First-principles data

- Ca2In3Ga2 (C2/m): DFT (r2SCAN) volume 24.4 Å^3/atom
- Cd$_2$Sn$_2$Sb$_3$P (No. 5): r2SCAN+rVV10 volume 31.8 Å^3/atom
- Sr-In-Bi compound Sr$_2$In$_3$Bi$_3$ (No. 47): r2SCAN+rVV10 volume 30.1 Å^3/atom
- thallium copper technetium oxide (TlCuTc$_2$O$_8$) (No. 12): DFT (r2SCAN) volume 16.3 Å^3/atom
- C$_4$H$_{14}$GaN (No. 62): r2SCAN+rVV10 volume 9.0 Å^3/atom [measured: volume 9.77 Å³/atom (220 K, diffraction)]
- Ca-La-Ni-In compound Ca$_2$LaNi$_4$In$_2$ (No. 12): DFT (r2SCAN) volume 20.5 Å^3/atom
- barium plutonium tantalum oxide (Ba$_2$PuTaO$_6$) (No. 225): DFT (r2SCAN) volume 15.9 Å^3/atom
- sodium magnesium osmium hydride (NaMg$_4$Os$_2$H$_{13}$) (No. 194): DFT (r2SCAN) volume 9.2 Å^3/atom
- MnTi(SO$_4$)$_3$ (No. 161): r2SCAN+U volume 13.8 Å^3/atom
- YMg2Al2 (I4/mmm): DFT (r2SCAN) volume 22.4 Å^3/atom
- La-Au-Ga-Al compound LaAu$_4$Ga$_2$Al (No. 166): DFT (r2SCAN) volume 19.6 Å^3/atom
- magnesium cobalt chromium sulfide (MgCoCrS$_4$) (No. 74): DFT (r2SCAN) volume 17.7 Å^3/atom